DFT results

Formula; Space group; System; Theory; Remark; Result; experiment
Al2Nb3Hf3C4; P-3m1; -1.5% uniaxial strain along [0001]; PBE; -; "density of states within about 0.4 eV of the Fermi level 0.323 states/eV per atom; energy relative to the unstrained cell 2.944 meV/atom; uniaxial stress, positive in tension -3.999 GPa"; -
FePO4-II; -; -; PBE; doubtful: the average over energy may be far from the value at the Fermi level itself, and can even change the other way; "density of states within about 0.4 eV of the Fermi level 0.225 states/eV per atom; spin polarisation near the Fermi level -16.04 %"; -
Ru2Ta4C3N3; P-62m; on the lattice of Ta4Nb2C3N3; PBEsol; doubtful; density of states within about 0.4 eV of the Fermi level 0.562 states/eV per atom; -
cubic GaV4S8; -; -; SCAN; -; "density of states within about 0.4 eV of the Fermi level 0.319 states/eV per atom; spin polarisation near the Fermi level -27.26 %; largest spin moment on one atom 1.292 μB"; GaV4S8 (rhombohedral lacunar spinel, R3m): ordered moment = 0.22 μB (for V, 1.5 K, powder neutron diffraction)
PtTiSi; Pnma; on the lattice of ZrPtSi; AM05; -; density of states within about 0.4 eV of the Fermi level 0.545 states/eV per atom; -
Ta2MoWS8; P3m1; -0.5% biaxial strain in the (0001) plane; PBE+D3(BJ); doubtful; density of states within about 0.4 eV of the Fermi level 0.315 states/eV per atom; -
MnMg7As4; P-42m; at 1 GPa; RPBE; -; "density of states within about 0.4 eV of the Fermi level 0.477 states/eV per atom; spin polarisation near the Fermi level -26.40 %; largest spin moment on one atom 3.621 μB"; -
NiCo3Si8; Pm-3m; at 8 GPa; PBEsol; -; density of states within about 0.4 eV of the Fermi level 0.278 states/eV per atom; -
Co8NbAl2Ti; P3m1; -; PBEsol; -; "density of states within about 0.4 eV of the Fermi level 1.179 states/eV per atom; spin polarisation near the Fermi level -20.30 %; largest spin moment on one atom 0.707 μB"; -
Co3GaNb2; P63/mmc; -; LDA; -; density of states within about 0.4 eV of the Fermi level 1.282 states/eV per atom; -
W3NbS7Se; Pm; -0.75% uniaxial strain along [010]; PBE+D3(BJ); doubtful; density of states within about 0.4 eV of the Fermi level 0.235 states/eV per atom; -
Ga4GeTe7; P-3m1; on the lattice of Sc4GeTe7; rev-vdW-DF2; -; density of states within about 0.4 eV of the Fermi level 0.477 states/eV per atom; -
ReTa2NbS8; P3m1; -; LDA; -; density of states within about 0.4 eV of the Fermi level 0.623 states/eV per atom; -
Sn4Si4C5Ge3; P3m1; at 1.5 GPa; LDA; -; density of states within about 0.4 eV of the Fermi level 0.158 states/eV per atom; -
MnCoLi6N4; I222; -1.5% biaxial strain in the (001) plane; WC; doubtful; "density of states within about 0.4 eV of the Fermi level 0.398 states/eV per atom; energy relative to the unstrained cell 4.193 meV/atom; mean in-plane stress, positive in tension -5.278 GPa"; -
TiWTaN3; P-62c; -; PBEsol; -; "density of states within about 0.4 eV of the Fermi level 0.139 states/eV per atom; energy relative to the P-6 order -13.32 meV/atom"; -